## RbInZr2O6 (space group I-42m), P = 6 GPa
revPBE results
lowest Γ-point phonon frequency excluding acoustic modes (imaginary reported as negative): -139.0 cm^-1

## Ag2PbO2 (space group C2/c)
revPBE results
remark: doubtful: it includes the strain energy of another functional's geometry
E_form: -0.5 eV/atom

## CsKHfF6 (space group P3m1)
WC results
remark: doubtful
reciprocal of the direction-averaged inverse hole effective mass: 8.961 m_0

## InBNSb (space group P-6m2)
PBE+D3(BJ) results
E_form: 0.7 eV/atom

## trigonal Te
r2SCAN+D3(BJ) results
V/N: 34 Å³/atom
observed: volume = 33.94 Å³/atom (diffraction)

## Hf2ZrS6, ultrathin sheet, biaxial in-plane strain ε = -0.75%
GLLB-SC results
remark: doubtful
me*: 0.46 m_0

## Na2Be3S4 (space group P-6m2), +2.4% biaxial strain in the (0001) plane
HSE06@PBE results
calculated lowest direct band-gap energy E_dir: 3.545 eV

## LaScTaNbO8 (space group P2)
MS2 results
me*: 2.14 m_0

## γ′-Pt3Al
DFT-r2SCAN results
density of states within about 0.2 eV of the Fermi energy: 0.654 states/eV per atom
Fermi velocity averaged over the Fermi surface: 4.062 10⁵ m/s

## ZrTa3Ge4 (space group Pmm2)
DFT-PBE results
V/N: 18 Å³/atom

## Sr3Ti2SnO9 (space group P4/mmm), -0.8% uniaxial strain along [001]
MACE-MPA-0 (machine-learned potential) results
elastic strain energy: 0.681 meV per atom
uniaxial stress (+ tensile, − compressive): -2.164 GPa

## ordered Si0.5Ge2.5N4 (space group Pm), +0.75% equibiaxial strain in (010)
DFT-PBEsol results
V/N: 12 Å³/atom

## ordered Sn0.375Si0.625 (space group Pm)
PET-OMAD-S (machine-learned potential) results
E_form: 0.1 eV/atom

## Ti5TaAl2C4 (space group P3m1), +2.4% equibiaxial strain in (0001)
PET-OMat-S (machine-learned potential) results
elastic strain energy: 16.30 meV per atom
average in-plane stress (tensile positive): 8.203 GPa

## Sb2Te3 (space group R-3m), uniaxially strained by +1.5% along [11-20]
PET-OMAD-S+D3(BJ) (machine-learned potential) results
elastic strain energy: 0.630 meV per atom
uniaxial stress (+ tensile, − compressive): 0.435 GPa

## WAlN2 (space group P3m1), (0001) biaxial strain, ε∥ = +2.4%, ε⊥ = 0
DFT-PBE results
density of states within about 0.2 eV of the Fermi energy: 0.717 states/eV per atom
Fermi velocity averaged over the Fermi surface: 2.338 10⁵ m/s

## MgHgSe2 (space group Pm), +1% biaxial strain in the (001) plane
HSE06@PBE results
calculated lowest direct band-gap energy E_dir: 1.331 eV

## CrMoB8 (space group C2/m), +3% biaxial strain in the (010) plane, other dimensions held
DFT-PBEsol results
density of states within about 0.2 eV of the Fermi energy: 0.096 states/eV per atom
elastic strain energy: 34.57 meV per atom
average in-plane stress (tensile positive): 22.41 GPa

## ordered In0.5Al0.5P (space group R3m), uniaxially strained by -1.2% along [11-20]
DFT-r2SCAN results
calculated Eg: 1.5 eV
observed: In0.5Al0.5P (zincblende random alloy, F-43m): smallest direct gap = 2.6 eV (film, low-temperature optical absorption)

## PbCaSn2O6 (space group I-42m)
WC results
me*: 0.39 m_0

## In5AlP3As3 (space group P3m1), strained +5.4% in shear between [11-20] and [1-100]
DFT-PBEsol results
mean nearest-neighbour (NN) spacing: 2.527 angstrom
shortest bond length from P to its first coordination sphere: 2.538 angstrom
longest P–neighbour distance in the first coordination sphere: 2.574 angstrom

## BaTi2Sb2S (space group P4/mmm), uniaxially strained by +1.6% along [001]
DFT-PBEsol results
calculated Eg: 0.0 eV

## Ag5PS4Cl2 (space group Amm2), +1.6% equibiaxial strain in (010)
GLLB-SC results
calculated Eg: 2.5 eV
observed: unstrained Ag5PS4Cl2 (Amm2): optical gap = 2.71 eV (at room temperature, by diffuse reflectance)

## rhombohedral BaTiO3 (space group R3m), +0.8% biaxial strain in the (0001) plane
PET-MAD-S 1.6 (machine-learned potential) results
elastic strain energy: 1.527 meV per atom
average in-plane stress (tensile positive): 2.297 GPa

## InGaAlP3 (space group P3m1), P3m1-ordered, unlike-pair fraction 33%
DFT-PBE results
V/N: 23 Å³/atom

## InSb3Se2Te4 (space group Cm)
DFT-PBEsol results
mass per unit volume: 6.423 g/cm^3
mean nearest-neighbour (NN) spacing: 2.877 angstrom
a-axis length: 19.83 angstrom
cell parameter along the b axis: 4.178 angstrom
length of lattice vector c: 7.257 angstrom
β angle of the conventional unit cell: 99.02 deg

## AlB3N4 (space group Imm2), at 0.5 GPa
PBE+D3(BJ) results
longest N–neighbour distance in the first coordination sphere: 1.568 angstrom
change in cell volume: -1.695 %

## Pb2SnTiO6 (space group P4/mmm)
TPSS results
calculated Eg: 1.9 eV

## Zr3NbN4 (space group Cmmm), strained +1.12% in shear between [001] and [010]
PET-MAD-S 1.6 (machine-learned potential) results
elastic strain energy: 0.349 meV per atom
shearing stress: 0.830 GPa

## ZrWTi2N4 (space group P-3m1), strained +2.25% in shear between [1-100] and [11-20]
SevenNet-l3i5 (machine-learned potential) results
elastic strain energy: 1.885 meV per atom
shearing stress: 2.474 GPa

## ZrNbGe2S8 (space group Immm)
DFT-PBE results
calculated Eg: 0.0 eV

## Ba2BiNbO6 (space group Pmm2)
SevenNet-l3i5 (machine-learned potential) results
E_form: -2.3 eV/atom